Crystal  Space group  Case  Theory  Remark  Result  observed
GaInLu₂Se₆  P6̄m2, #187  -  PBEsol  -  crystal density 6.356 g/cm^3; average nearest-neighbor distance 2.644 angstrom; a-axis length 4.339 angstrom; lattice parameter c 16.16 angstrom; average of the 6 shortest interatomic distances from the Lu site 2.847 angstrom  -
NbLaBa₂O₆  Fm3̄m, #225  -  PBEsol  -  cell volume per atom 16 A^3/atom  NbLaBa2O6 (C2/m): volume 15.61 Å³/atom (300 K, diffraction)
AlHf₃C₂  P6₃/mmc, #194  keeping the Ti₃AlC₂ lattice  MACE-MPA-0 (machine-learned potential)  -  B_0 333 GPa  -
Ti₇HfSi₇Ge  Pm, #6  -  AM05  doubtful: it includes the strain energy of another functional's geometry  formation energy -0.8 eV atom⁻¹  -
AlGa₅As₆  P3m1, #156  -1.6% [11̄00] uniaxial strain  PBE+D3(BJ)  doubtful: the gap is so narrow that the bands may be inverted  hole effective mass (harmonic mean over directions) 0.050 m₀  -
RhPtCoRu  P4mm, #99  -  SevenNet-0 (machine-learned potential)  -  single-crystal elastic constant C44 15.27 GPa; polycrystalline Poisson's ratio ν (Hill average) 0.389; longitudinal wave velocity of the polycrystalline aggregate 3.842 km s⁻¹; aggregate shear-wave velocity V_S 1.635 km s⁻¹; Debye temperature Θ_D from the average sound velocity 226.9 K  -
fcc nickel hydride  -  -  AM05  -  ⟨v_F⟩ 4.299 10⁵ m/s; VRH shear modulus G 82.47 GPa; E_Hill 220.4 GPa; single-crystal elastic constant C11 329.9 GPa; single-crystal elastic constant C12 171.2 GPa; single-crystal elastic constant C44 84.61 GPa  -
NbTi₂HfSi₈  Pm, #6  -  PET-OMAD-S (machine-learned potential)  -  lowest optical-branch frequency at the BZ center (negative for an imaginary mode) 126.6 cm^-1  -
bcc iron  Im3̄m, #229  -2.4% [001] uniaxial strain  EAM (force field)  -  cell volume per atom 12 A^3/atom  unstrained Fe (Im-3m): volume 11.84 Å³/atom (diffraction)
MgZnSn2O6  R3  +3% biaxial strain in the (11-20) plane  PBE  -  cell volume per atom 12 A^3/atom  -
GaAlIn₂N₃As  Amm2, #38  -  PET-OMat-S+D3(BJ) (machine-learned potential)  -  formation energy -0.2 eV atom⁻¹  -
CoBe₃RbF₉  P6̄c2, #188  -  r2SCAN  -  magnetization M 0.2 μB per atom  -
Ge₃C  P4̄m2, #115  -  PBE  -  single-crystal elastic constant C44 78.61 GPa; polycrystalline Poisson's ratio ν (Hill average) 0.232; empirically predicted hardness H_V 9.047 GPa; longitudinal wave velocity of the polycrystalline aggregate 5.627 km s⁻¹; aggregate shear-wave velocity V_S 3.323 km s⁻¹; Debye temperature Θ_D from the average sound velocity 421.5 K  -
Ti₃HfO₈  P2/m, #10  -  GFN1-xTB (tight binding)  -  average electron effective mass 1.43 m₀  -
Ca₃NSb  Pm3̄m, #221  keeping the Ca₃NBi lattice  PBEsol  -  single-crystal elastic constant C44 50.17 GPa; polycrystalline Poisson's ratio ν (Hill average) 0.157; longitudinal wave velocity of the polycrystalline aggregate 5.748 km s⁻¹; aggregate shear-wave velocity V_S 3.666 km s⁻¹; Debye temperature Θ_D from the average sound velocity 423.0 K  -
WGeO₄  P4/mmm, #123  -  LDA  without LO-TO splitting  highest phonon wavenumber at q = 0 (without LO–TO splitting) 650 cm^-1  -